Calculated properties

When NbB (Cmcm) is measured, the volume is 11.39 Å³/atom (diffraction). At the r²SCAN level, NbB in Pnma shows a volume per atom of 11.4 Å3/atom.
At the r²SCAN level, Ba$_7$SrPb$_6$Ti$_2$O$_{24}$ in R32 shows an ε$_{elec}$ from r2SCAN of 5.81.
At the r²SCAN level, Zr$_2$OsAl$_3$ in P6$_3$/mmc shows an elastic shear modulus of 99 GPa and a Young's modulus (Y) of 246 GPa.
At the HSE06 level, La$_2$SnS$_5$ in Pbam shows a computed smallest direct band-gap energy E$_g$,dir of 0.72 eV and a bandgap calculated with spin–orbit coupling (SOC) of 0.57 eV.
At the r²SCAN level, the (210) surface of Sc3Ni in Pnma (no spin) shows a work function φ of 3.17 eV.
In the lab, Cs2GeSe3 (monoclinic) shows a density of 4.248 g/cm³ (calculated from X-ray cell). At the r2SCAN+rVV10 level, Cs$_2$GeSe$_3$ in P2$_1$/c shows a density ρ of 4.19 g/cm^3, a decomposition energy (negative if stable) of 34 meV/atom and an atomization energy per atom of 3.32 eV atom⁻¹.
According to r2SCAN+rVV10, Cs$_2$Cd$_6$Te$_7$ in P4$_2$nm has a density ρ of 5.37 g/cm^3, a decomposition energy (negative if stable) of 94 meV/atom and an atomization energy per atom of 2.44 eV atom⁻¹.
According to r²SCAN, a (110)-oriented surface of Ga$_3$Al$_4$Sb$_7$ in Imm2 has a γ$_{surf}$ of 0.70 J m-2.
According to r²SCAN, AcRhSi$_3$ in Cmmm has a density ρ of 6.76 g/cm^3, a decomposition energy (negative if stable) of 157 meV/atom, an atomization energy per atom of 5.22 eV atom⁻¹ and a DOS at the Fermi level of 0.53 per eV per atom.
According to HSE06+TS (on r2SCAN+rVV10's structures), Ba2FeO3I in P4/nmm (scheme: MBD-FI, parts: layers) has an E$_{exf}$ (HSE06+TS) of 40.3 meV/Å^2.
At the RPBE level, a (111)-oriented surface of LiRhCdSn in F$\bar{4}$3m (remark: on the Cd side of (111), nearest to Rh) shows a dissociative adsorption barrier of gas-phase H$_2$ (RPBE) of 0.30 eV and a DFT-RPBE transition state energy for dissociative chemisorption of H$_2$ of 0.30 eV.
According to r2SCAN+rVV10, Zn5S3F4 in C2221 has a bulk modulus B of 92 GPa.